Computed values

Boltzmann equation in r²SCAN+rVV10 gives monoclinic ordered Mg₀.₂₅Zn₀.₇₅Sb (Pc) (temperature: 300) a mean lattice thermal conductivity at 300 K by the Boltzmann equation in r2SCAN of 1.61 W/(m K), a lattice thermal conductivity in its worst direction at 300 K by the Boltzmann equation in r2SCAN of 1.52 W/(m K), a ratio of the best direction's lattice thermal conductivity to the worst's at 300 K by the Boltzmann equation in r2SCAN of 1.13, a mean width of the phonons, as a share of their frequency, at 300 K by the Boltzmann equation in r2SCAN of 3.75 % and a share of the lattice thermal conductivity that is tunnelling between modes at 300 K by the Boltzmann equation in r2SCAN of 8.96 %.
Boltzmann equation in r²SCAN predicts that kyanite (Al₂SiO₅) (temperature: 300) has a mean lattice thermal conductivity at 300 K by the Boltzmann equation in r2SCAN of 23.31 W/(m K), a lattice thermal conductivity in r2SCAN at 300 K in the worst direction of 21.2 W/(m K), a ratio of the best direction's lattice thermal conductivity to the worst's at 300 K by the Boltzmann equation in r2SCAN of 1.26, a mean width of the phonons, as a share of their frequency, at 300 K by the Boltzmann equation in r2SCAN of 0.76 % and a share of the lattice thermal conductivity that is tunnelling between modes at 300 K by the Boltzmann equation in r2SCAN of 3.60 %. Measurements on Al2SiO5 (P-1) find a thermal conductivity of 14.2 W/(m K) (kyanite, polycrystal, 298 K).
Boltzmann equation in r²SCAN+rVV10 gives trigonal Li₂CeP₂ (P-3m1) (temperature: 300, grain: 50) a mean lattice thermal conductivity at 300 K by the Boltzmann equation in r2SCAN of 10.67 W/(m K), a lattice thermal conductivity in its worst direction at 300 K by the Boltzmann equation in r2SCAN of 7.94 W/(m K), a ratio of the best direction's lattice thermal conductivity to the worst's at 300 K by the Boltzmann equation in r2SCAN of 1.52, a mean width of the phonons, as a share of their frequency, at 300 K by the Boltzmann equation in r2SCAN of 1.13 %, a share of the lattice thermal conductivity that is tunnelling between modes at 300 K by the Boltzmann equation in r2SCAN of 0.83 % and a mean lattice thermal conductivity in r2SCAN with dispersion forces at 300 K in grains of 50 nm of 4.5 W/(m K).
Boltzmann equation in r²SCAN gives Ge3SiO8 (Immm) (temperature: 300) a mean lattice thermal conductivity at 300 K by the Boltzmann equation in r2SCAN of 36.29 W/(m K), a lattice thermal conductivity in r2SCAN at 300 K in the worst direction of 31.8 W/(m K), a ratio of the best direction's lattice thermal conductivity to the worst's at 300 K by the Boltzmann equation in r2SCAN of 1.38, a mean width of the phonons, as a share of their frequency, at 300 K by the Boltzmann equation in r2SCAN of 0.83 % and a share of the lattice thermal conductivity that is tunnelling between modes at 300 K by the Boltzmann equation in r2SCAN of 1.40 %.
Boltzmann equation in r²SCAN gives tetragonal CuAuInAlTe₄ (I-4) (temperature: 300) a mean lattice thermal conductivity at 300 K by the Boltzmann equation in r2SCAN of 0.65 W/(m K), a lattice thermal conductivity in its worst direction at 300 K by the Boltzmann equation in r2SCAN of 0.51 W/(m K), a ratio of the best direction's lattice thermal conductivity to the worst's at 300 K by the Boltzmann equation in r2SCAN of 1.41, a mean width of the phonons, as a share of their frequency, at 300 K by the Boltzmann equation in r2SCAN of 5.42 % and a share of the lattice thermal conductivity that is tunnelling between modes at 300 K by the Boltzmann equation in r2SCAN of 14.40 %.
Boltzmann equation in r²SCAN+rVV10 gives orthorhombic Ca₂HgAsP (Cmc2₁) (temperature: 300) a mean lattice thermal conductivity at 300 K by the Boltzmann equation in r2SCAN of 0.69 W/(m K), a lattice thermal conductivity in its worst direction at 300 K by the Boltzmann equation in r2SCAN of 0.50 W/(m K), a ratio of the best direction's lattice thermal conductivity to the worst's at 300 K by the Boltzmann equation in r2SCAN of 1.71, a mean width of the phonons, as a share of their frequency, in r2SCAN with dispersion forces at 300 K of 7.0 % and a share of the lattice thermal conductivity that is tunnelling between modes in r2SCAN with dispersion forces at 300 K of 26 %.
Boltzmann equation in r²SCAN predicts that Cu3Au3Ta2Te8 (R3m) (temperature: 300) has a mean lattice thermal conductivity at 300 K by the Boltzmann equation in r2SCAN of 1.77 W/(m K), a lattice thermal conductivity in its worst direction at 300 K by the Boltzmann equation in r2SCAN of 1.77 W/(m K), a ratio of the best direction's lattice thermal conductivity to the worst's at 300 K by the Boltzmann equation in r2SCAN of 1.01, a mean width of the phonons, as a share of their frequency, at 300 K by the Boltzmann equation in r2SCAN of 2.61 % and a share of the lattice thermal conductivity that is tunnelling between modes at 300 K by the Boltzmann equation in r2SCAN of 2.86 %.
Boltzmann equation in r²SCAN predicts that orthorhombic HfSnTe₃ (Fddd) (temperature: 300) has a mean lattice thermal conductivity at 300 K by the Boltzmann equation in r2SCAN of 1.17 W/(m K), a lattice thermal conductivity in its worst direction at 300 K by the Boltzmann equation in r2SCAN of 0.80 W/(m K), a ratio of the best direction's lattice thermal conductivity to the worst's at 300 K by the Boltzmann equation in r2SCAN of 2.01, a mean width of the phonons, as a share of their frequency, at 300 K by the Boltzmann equation in r2SCAN of 2.98 % and a share of the lattice thermal conductivity that is tunnelling between modes at 300 K by the Boltzmann equation in r2SCAN of 12.68 %.
Boltzmann equation in r²SCAN gives tetragonal AlAsO₄ (aluminum arsenate) (I4₁md) (temperature: 300) a mean lattice thermal conductivity at 300 K by the Boltzmann equation in r2SCAN of 26.85 W/(m K), a lattice thermal conductivity in its worst direction at 300 K by the Boltzmann equation in r2SCAN of 25.02 W/(m K), a ratio of the best direction's lattice thermal conductivity to the worst's at 300 K by the Boltzmann equation in r2SCAN of 1.22, a mean width of the phonons, as a share of their frequency, at 300 K by the Boltzmann equation in r2SCAN of 0.85 % and a share of the lattice thermal conductivity that is tunnelling between modes at 300 K by the Boltzmann equation in r2SCAN of 1.83 %.
Boltzmann equation in r²SCAN+rVV10 predicts that zinc blende cadmium sulfide (F-43m) (temperature: 300) has a mean lattice thermal conductivity at 300 K by the Boltzmann equation in r2SCAN of 12.83 W/(m K), a lattice thermal conductivity in its worst direction at 300 K by the Boltzmann equation in r2SCAN of 12.83 W/(m K), a ratio of the best direction's lattice thermal conductivity to the worst's at 300 K by the Boltzmann equation in r2SCAN of 1.00, a mean width of the phonons, as a share of their frequency, in r2SCAN with dispersion forces at 300 K of 0.9 % and a share of the lattice thermal conductivity that is tunnelling between modes at 300 K by the Boltzmann equation in r2SCAN of 0.59 %. As measured, CdS (P63mc) has a thermal conductivity of 20 W/(m K) (283 K, handbook value).
Boltzmann equation in r²SCAN+rVV10 gives rhombohedral ErOCl (R-3m) (temperature: 300) a mean lattice thermal conductivity at 300 K by the Boltzmann equation in r2SCAN of 13.55 W/(m K), a lattice thermal conductivity in its worst direction at 300 K by the Boltzmann equation in r2SCAN of 1.41 W/(m K), a ratio of the lattice thermal conductivity in r2SCAN with dispersion forces at 300 K in the best direction to that in the worst of 13.9, a mean width of the phonons, as a share of their frequency, in r2SCAN with dispersion forces at 300 K of 1.0 % and a share of the lattice thermal conductivity that is tunnelling between modes at 300 K by the Boltzmann equation in r2SCAN of 0.00 %.
Boltzmann equation in r²SCAN gives Tl2Sr2Pb2Mg3Ge4S16 (I-42d) (temperature: 300) a mean lattice thermal conductivity at 300 K by the Boltzmann equation in r2SCAN of 0.42 W/(m K), a lattice thermal conductivity in its worst direction at 300 K by the Boltzmann equation in r2SCAN of 0.36 W/(m K), a ratio of the best direction's lattice thermal conductivity to the worst's at 300 K by the Boltzmann equation in r2SCAN of 1.23, a mean width of the phonons, as a share of their frequency, in r2SCAN at 300 K of 4.5 % and a share of the lattice thermal conductivity that is tunnelling between modes in r2SCAN at 300 K of 60 %.
Boltzmann equation in r²SCAN+rVV10 gives rhombohedral LiGaGeSi₄As₂ (R3m) (temperature: 300) a mean lattice thermal conductivity at 300 K by the Boltzmann equation in r2SCAN of 22.60 W/(m K), a lattice thermal conductivity in r2SCAN with dispersion forces at 300 K in the worst direction of 5.34 W/(m K), a ratio of the lattice thermal conductivity in r2SCAN with dispersion forces at 300 K in the best direction to that in the worst of 5.8, a mean width of the phonons, as a share of their frequency, in r2SCAN with dispersion forces at 300 K of 0.6 % and a share of the lattice thermal conductivity that is tunnelling between modes at 300 K by the Boltzmann equation in r2SCAN of 1.46 %.
Boltzmann equation in r²SCAN predicts that cubic CsKHfMoN₄ (P2₁3) (temperature: 300) has a mean lattice thermal conductivity at 300 K by the Boltzmann equation in r2SCAN of 1.12 W/(m K), a lattice thermal conductivity in its worst direction at 300 K by the Boltzmann equation in r2SCAN of 1.12 W/(m K), a ratio of the best direction's lattice thermal conductivity to the worst's at 300 K by the Boltzmann equation in r2SCAN of 1.00, a mean width of the phonons, as a share of their frequency, at 300 K by the Boltzmann equation in r2SCAN of 3.91 % and a share of the lattice thermal conductivity that is tunnelling between modes at 300 K by the Boltzmann equation in r2SCAN of 38.08 %.
Boltzmann equation in r²SCAN+D4 gives ZnAs2Cl2 (R-3m) (temperature: 300) a mean lattice thermal conductivity at 300 K by the Boltzmann equation in r2SCAN of 5.79 W/(m K), a lattice thermal conductivity in its worst direction at 300 K by the Boltzmann equation in r2SCAN of 0.37 W/(m K), a ratio of the best direction's lattice thermal conductivity to the worst's at 300 K by the Boltzmann equation in r2SCAN of 23.06, a mean width of the phonons, as a share of their frequency, at 300 K by the Boltzmann equation in r2SCAN of 6.10 % and a share of the lattice thermal conductivity that is tunnelling between modes at 300 K by the Boltzmann equation in r2SCAN of 3.00 %.
Boltzmann equation in r²SCAN gives tetragonal ZrSn₂O₆ (P4₂/mnm) (temperature: 300) a mean lattice thermal conductivity at 300 K by the Boltzmann equation in r2SCAN of 25.07 W/(m K), a lattice thermal conductivity in its worst direction at 300 K by the Boltzmann equation in r2SCAN of 22.76 W/(m K), a ratio of the best direction's lattice thermal conductivity to the worst's at 300 K by the Boltzmann equation in r2SCAN of 1.30, a mean width of the phonons, as a share of their frequency, at 300 K by the Boltzmann equation in r2SCAN of 1.10 % and a share of the lattice thermal conductivity that is tunnelling between modes at 300 K by the Boltzmann equation in r2SCAN of 2.00 %.
Boltzmann equation in r²SCAN+rVV10 predicts that trigonal ZnBe₂Se₃ (P3m1) (temperature: 300, grain: 20) has a mean lattice thermal conductivity at 300 K by the Boltzmann equation in r2SCAN of 24.77 W/(m K), a lattice thermal conductivity in its worst direction at 300 K by the Boltzmann equation in r2SCAN of 16.92 W/(m K), a ratio of the best direction's lattice thermal conductivity to the worst's at 300 K by the Boltzmann equation in r2SCAN of 1.70, a mean width of the phonons, as a share of their frequency, at 300 K by the Boltzmann equation in r2SCAN of 0.54 %, a share of the lattice thermal conductivity that is tunnelling between modes at 300 K by the Boltzmann equation in r2SCAN of 0.37 % and a mean lattice thermal conductivity in r2SCAN with dispersion forces at 300 K in grains of 20 nm of 5.4 W/(m K).
Boltzmann equation in r²SCAN predicts that PbSb2O6-type calcium metaantimonate (P-31m) (temperature: 300) has a mean lattice thermal conductivity at 300 K by the Boltzmann equation in r2SCAN of 13.15 W/(m K), a lattice thermal conductivity in r2SCAN at 300 K in the worst direction of 6.10 W/(m K), a ratio of the best direction's lattice thermal conductivity to the worst's at 300 K by the Boltzmann equation in r2SCAN of 2.73, a mean width of the phonons, as a share of their frequency, at 300 K by the Boltzmann equation in r2SCAN of 0.85 % and a share of the lattice thermal conductivity that is tunnelling between modes at 300 K by the Boltzmann equation in r2SCAN of 1.65 %.
Boltzmann equation in r²SCAN gives tetragonal BaGe₂As₂ (P4₂mc) (temperature: 300) a mean lattice thermal conductivity at 300 K by the Boltzmann equation in r2SCAN of 1.56 W/(m K), a lattice thermal conductivity in its worst direction at 300 K by the Boltzmann equation in r2SCAN of 1.54 W/(m K), a ratio of the best direction's lattice thermal conductivity to the worst's at 300 K by the Boltzmann equation in r2SCAN of 1.02, a mean width of the phonons, as a share of their frequency, at 300 K by the Boltzmann equation in r2SCAN of 1.56 % and a share of the lattice thermal conductivity that is tunnelling between modes at 300 K by the Boltzmann equation in r2SCAN of 8.42 %.
Boltzmann equation in r²SCAN+rVV10 gives MgGe3Te4 (Cm) (temperature: 300) a mean lattice thermal conductivity at 300 K by the Boltzmann equation in r2SCAN of 1.96 W/(m K), a lattice thermal conductivity in its worst direction at 300 K by the Boltzmann equation in r2SCAN of 1.55 W/(m K), a ratio of the best direction's lattice thermal conductivity to the worst's at 300 K by the Boltzmann equation in r2SCAN of 1.58, a mean width of the phonons, as a share of their frequency, at 300 K by the Boltzmann equation in r2SCAN of 2.88 % and a share of the lattice thermal conductivity that is tunnelling between modes at 300 K by the Boltzmann equation in r2SCAN of 9.39 %.
Boltzmann equation in r²SCAN gives rhombohedral AlBPN (R3m) (temperature: 300, grain: 20) a mean lattice thermal conductivity at 300 K by the Boltzmann equation in r2SCAN of 208.68 W/(m K), a lattice thermal conductivity in its worst direction at 300 K by the Boltzmann equation in r2SCAN of 155.43 W/(m K), a ratio of the best direction's lattice thermal conductivity to the worst's at 300 K by the Boltzmann equation in r2SCAN of 1.51, a mean width of the phonons, as a share of their frequency, at 300 K by the Boltzmann equation in r2SCAN of 0.20 %, a share of the lattice thermal conductivity that is tunnelling between modes at 300 K by the Boltzmann equation in r2SCAN of 0.13 % and a mean lattice thermal conductivity in r2SCAN at 300 K in grains of 20 nm of 27.0 W/(m K).
Boltzmann equation in r²SCAN+rVV10 gives orthorhombic ordered Cd₀.₅Zn₀.₅As₂ (F222) (temperature: 300) a mean lattice thermal conductivity at 300 K by the Boltzmann equation in r2SCAN of 3.93 W/(m K), a lattice thermal conductivity in its worst direction at 300 K by the Boltzmann equation in r2SCAN of 3.31 W/(m K), a ratio of the best direction's lattice thermal conductivity to the worst's at 300 K by the Boltzmann equation in r2SCAN of 1.48, a mean width of the phonons, as a share of their frequency, at 300 K by the Boltzmann equation in r2SCAN of 1.93 % and a share of the lattice thermal conductivity that is tunnelling between modes at 300 K by the Boltzmann equation in r2SCAN of 2.45 %.
Boltzmann equation in r²SCAN gives monoclinic Cu₂MgGeO₄ (C2/m) (temperature: 300) a mean lattice thermal conductivity at 300 K by the Boltzmann equation in r2SCAN of 24.82 W/(m K), a lattice thermal conductivity in r2SCAN at 300 K in the worst direction of 15.73 W/(m K), a ratio of the lattice thermal conductivity in r2SCAN at 300 K in the best direction to that in the worst of 2.4, a mean width of the phonons, as a share of their frequency, in r2SCAN at 300 K of 1.3 % and a share of the lattice thermal conductivity that is tunnelling between modes at 300 K by the Boltzmann equation in r2SCAN of 1.09 %.
Boltzmann equation in r²SCAN gives rhombohedral ordered Cd₀.₅Zn₀.₅Te₀.₅Se₀.₅ (R3m) (temperature: 300, grain: 50) a mean lattice thermal conductivity at 300 K by the Boltzmann equation in r2SCAN of 6.89 W/(m K), a lattice thermal conductivity in its worst direction at 300 K by the Boltzmann equation in r2SCAN of 6.37 W/(m K), a ratio of the best direction's lattice thermal conductivity to the worst's at 300 K by the Boltzmann equation in r2SCAN of 1.12, a mean width of the phonons, as a share of their frequency, at 300 K by the Boltzmann equation in r2SCAN of 1.77 %, a share of the lattice thermal conductivity that is tunnelling between modes at 300 K by the Boltzmann equation in r2SCAN of 1.02 % and a mean lattice thermal conductivity in r2SCAN at 300 K in grains of 50 nm of 2.7 W/(m K).